When LuYNi2In intermetallic [No. 38] (under biaxial strain of +2% in the (100) plane) is calculated with PBEsol, the density of states within about 0.2 eV of the Fermi level is 0.544 states/eV per atom, the energy relative to the unstrained cell is 6.835 meV/atom and the mean in-plane stress, positive in tension is 2.784 GPa.

When delafossite CoO2Pt (under uniaxial strain of +3% in the [0001] direction, other dimensions fixed) is calculated with PBE (remark: doubtful), the density of states within about 0.2 eV of the Fermi level is 0.228 states/eV per atom.

We ran r2SCAN on Pt4GeSi3 [Pm] and found that its density of states within about 0.2 eV of the Fermi level is 0.234 states/eV per atom.

When rhombohedral lanthanum iron oxide [No. 167] (FM) is calculated with PBE, the density of states within about 0.2 eV of the Fermi level is 0.550 states/eV per atom, the spin polarisation near the Fermi level is -52.13 % and the largest spin moment on one atom is 2.993 μB. In the lab, LaFeO3 (orthorhombic perovskite, Pnma) shows an ordered moment of 4.6 μB (for Fe).

We ran MS2 on CHf5N4 [No. 166] and found that its density of states within about 0.2 eV of the Fermi level is 0.291 states/eV per atom.

We ran RPBE on CrAs (chromium monoarsenide) [No. 62] (under biaxial strain of -2.4% in the (100) plane) and found that its density of states within about 0.2 eV of the Fermi level is 0.477 states/eV per atom, its spin polarisation near the Fermi level is -16.25 % and its largest spin moment on one atom is 2.324 μB. When unstrained CrAs (MnP type, Pnma) is measured, the ordered moment is 1.7 μB (for Cr, double helical order).

When Au2Na intermetallic [No. 227] (with the lattice vectors of Au2Bi) is calculated with WC, the density of states within about 0.2 eV of the Fermi level is 0.242 states/eV per atom.

We ran LDA on HfN (hafnium(III) nitride) [No. 225] (with the lattice vectors of NbN) and found that its density of states within about 0.2 eV of the Fermi level is 0.264 states/eV per atom and its mean Fermi velocity is 12.21 10⁵ m/s.